- TiSe (space group P-6m2): hybrid DFT (HSE06) DOS within ~0.2 eV of E_F 0.120 states/eV per atom
- Mo4Si2CN (space group P-3m1): DFT-PBEsol DOS within ~0.2 eV of E_F 0.787 states/eV per atom
- orthorhombic ruthenium zinc silicide (Ru3Zn2Si) (space group #65), at the lattice parameters of Ru3Al2Si: DFT-PBEsol DOS within ~0.2 eV of E_F 0.988 states/eV per atom
- L12 Fe3Ge, -1% uniaxial deformation along [111]: hybrid DFT (HSE06) DOS within ~0.2 eV of E_F 0.308 states/eV per atom, spin polarization near E_F -21.10 %, largest atomic spin magnetic moment 3.019 μ_B, E_strained − E_unstrained 0.879 meV per atom, uniaxial stress (tension positive) -2.246 GPa; vs experiment: unstrained Fe3Ge (Pm-3m): ordered moment = 2.2 μB (for Fe, by magnetisation measurements)